{"formula": "chalcopyrite CuInS2", "sg": "I-42d", "case": "+3% biaxial strain in the (001) plane", "experiment": "unstrained CuInS2 (chalcopyrite, I-42d): band gap = 1.5 eV (298 K)", "xc": "HSE06", "calculated band-gap energy [eV]": 1.18}
{"formula": "tetragonal V8Ir", "sg": "I4/mmm", "xc": "AM05", "calculated band-gap energy [eV]": 0.00}
{"formula": "orthorhombic BeCdSe2", "sg": "Pna21", "xc": "HSE06", "calculated band-gap energy [eV]": 2.83}
{"formula": "orthorhombic cesium iodate (CsIO3)", "sg": "Pmn21", "experiment": "CsIO3 (R3m): band gap = 4.2 eV (powder)", "xc": "rev-vdW-DF2", "calculated band-gap energy [eV]": 3.23}